First-principles data

| Crystal | Space group | Case | experimental value | Functional | Remark | Theoretical band gap [eV] |
|---|---|---|---|---|---|---|
| Li2PbGeS4 | P4122 | - | Li2PbGeS4 (I-42m): optical gap = 2.41 eV (reported as an indirect gap, at an unstated temperature) | DFT-HSE06 | - | 0.61 |
| YIO4 | Pc | - | - | DFT-HSE06 | - | 3.90 |
| zinc blende GaN | F-43m | - | band gap = 3.3 eV (zincblende, 0 K, direct) | an optimally tuned hybrid with spin-orbit coupling | - | 3.26 |
| LiDyTi2O6 | Pmc21 | - | - | DFT-HSE06 | 4f levels left out | 4.90 |
| Li5H3(OH)2 | I4/mmm | - | - | DFT-HSE06 | - | 3.37 |
| Ta2O5 | C2/m | - | Ta2O5 (phase not stated): band gap = 4.0 eV | DFT-HSE06 | - | 3.83 |
| β-TeO3 | - | - | band gap = 3.25 eV (VF3-type rhombohedral (phase I, beta-TeO3), powder) | DFT-HSE06 | - | 2.93 |
| Pb3S2I2 | R-3m | - | - | DFT-HSE06 | - | 1.55 |
| Ta4GaC3 | R-3m | - | - | DFT-r2SCAN | - | 0.00 |
| LiAlS2 | Pmc21 | - | - | DFT-r2SCAN | - | 3.86 |
| Ag3SnF7 | Cm | - | - | DFT-HSE06 | - | 2.88 |
| HoLu3 | P63/mmc | non-spin-polarized | - | DFT-r2SCAN | 4f levels left out | 0.00 |
| PbI2 | P-62m | - | PbI2 (P-3m1): band gap = 2.32 eV (298 K, direct) | DFT-HSE06 | - | 2.03 |
| Tl2MnVI6 | Fm-3m | - | - | r2SCAN+rVV10 | - | 1.12 |
| BaHSI | P63mc | - | - | DFT-HSE06 | - | 4.83 |
| Tl4MoO5 | C2 | - | - | DFT-r2SCAN | - | 2.14 |